HSE06+D3(BJ) run on trigonal ZrVI6 (No. 162) (remark: not the ground state) finished: calculated bandgap energy = 1.45 eV
GGA-PBEsol run on rhombohedral Co3PtGeSi3 (No. 146), on the lattice of Co3NiGeSi3 finished: calculated bandgap energy = 0.00 eV
OFR2 run on orthorhombic Cs2CaTe2 (No. 72) finished: calculated bandgap energy = 2.53 eV
HSEsol run on hexagonal Hf4InPtN2 (No. 187) finished: calculated bandgap energy = 0.00 eV
HSE12s run on orthorhombic SrCuO2, +2.4% shear strain between [010] and [001] finished: calculated bandgap energy = 0.00 eV; vs experiment: unstrained SrCuO2 (Cmcm): band gap 1.42 eV (single crystal, 300 K, polarized absorption)
vdW-DF-cx run on monoclinic PdAuO2 (No. 12) finished: calculated bandgap energy = 0.00 eV
HSE06 hybrid DFT run on Cd5S4Se (R3m) finished: calculated bandgap energy = 1.68 eV
PBE0 run on monoclinic Pt2P3N (No. 4), -4.5% uniaxial strain along [010], other dimensions held finished: calculated bandgap energy = 1.48 eV
TPSS run on orthorhombic FeIr5 (No. 65) finished: calculated bandgap energy = 0.00 eV
HSE06 hybrid DFT run on triclinic FrCsBr2Cl2 (No. 2) finished: calculated bandgap energy = 3.76 eV
HSE06 hybrid DFT run on rhombohedral CsNbO3 (No. 160) finished: calculated bandgap energy = 4.55 eV
GGA-PBEsol run on orthorhombic Y2Sc (No. 63), on the lattice of La2Sc finished: calculated bandgap energy = 0.00 eV
r2SCAN+D3(BJ) run on triclinic Sn2S3Se (No. 2) finished: calculated bandgap energy = 1.13 eV
DD-RSH-CAM+SOC run on orthorhombic BiSbIn2O6 (No. 31) finished: calculated bandgap energy = 3.55 eV
HSE12s run on SiGe (P-4m2), +3% uniaxial strain along [100], other dimensions held finished: calculated bandgap energy = 0.76 eV; vs experiment: Si0.5Ge0.5 (alloy, amorphous): optical gap 1.45 eV (film, hydrogenated a-Si,Ge:H, about 50 at.% Ge, glow discharge, Tauc plot)
r2SCAN0+SOC run on cubic Ba2ZrTiO6 (No. 225), -0.75% uniaxial strain along [111] finished: calculated bandgap energy = 4.91 eV; vs experiment: unstrained Ba2ZrTiO6 (alloy, Pm-3m): band gap 3.3 eV (diffuse reflectance)